First-principles data

According to PBEsol, ytterbium oxysulfide (Yb2O2S) [P-3m1, trigonal] has a Hubbard-I promotion energy of an f electron into empty conduction states of 7.3 eV.
At the r2SCAN+rVV10 level, TlAg3Cs2P2 [R-3m, rhombohedral] shows a volume of 29.4 Å³/atom.
At the r2SCAN level, Al4CuEu2Ge2 [I4/mmm, tetragonal] shows a net magnetization of 0.00 μB per atom.
According to r2SCAN+rVV10, Ag3KSe2 [C2/m, monoclinic] has an E_f of -0.50 eV atom⁻¹.
According to r2SCAN, WOsLiO6 [P321, trigonal] has a formation energy with respect to competing phases of 37 meV/atom.
At the r2SCANh level, TaLa2NaO6 [R-3, rhombohedral] shows a volume of 13.7 Å³/atom.
In experiments on V2NaO4 (C2/c), the volume is 11.58 Å³/atom (293 K, diffraction). According to r2SCAN+U, V2NaO4 [Pmmn, orthorhombic] has a volume of 11.9 Å³/atom.
According to r2SCAN, Hf2TaWNi4 [P4/mmm] has a volume of 14.7 Å³/atom.
According to r2SCAN+rVV10, Cu4TiS4 [P-43m] has an E_f of -0.71 eV atom⁻¹.
According to HSE06, HfLi2I6 [P312, trigonal] has a theoretical Eg^dir of 2.91 eV.
According to a test of r2SCAN's magnetic order (no splitting calculated), RuLi3O4 [P4122, tetragonal] has an average altermagnetic splitting ⟨ΔE⟩ from HSE06 of 0.000 eV.
According to DD-r2SCANH, (CNCl)4(CCl4) [P-4] has a theoretical electronic band gap of 8.92 eV.